According to r2SCAN meta-GGA, monoclinic Cu₂ZrSe₃ (C2/m) has a volume of 21.2 Å³ per atom. At the r2SCAN meta-GGA level, hexagonal TlCo₃S₃ (P6₃/m) (NSP calculation) shows a volume of 17.6 Å³ per atom. When SrTb2O4 (Pnma) is measured, the volume is 14.91 Å³/atom (diffraction). According to r2SCAN meta-GGA, orthorhombic SrTb₂O₄ (Pnma) has a volume of 14.8 Å³ per atom. According to r2SCAN+rVV10, RbNaO (P4/nmm) has a volume of 17.4 Å³ per atom.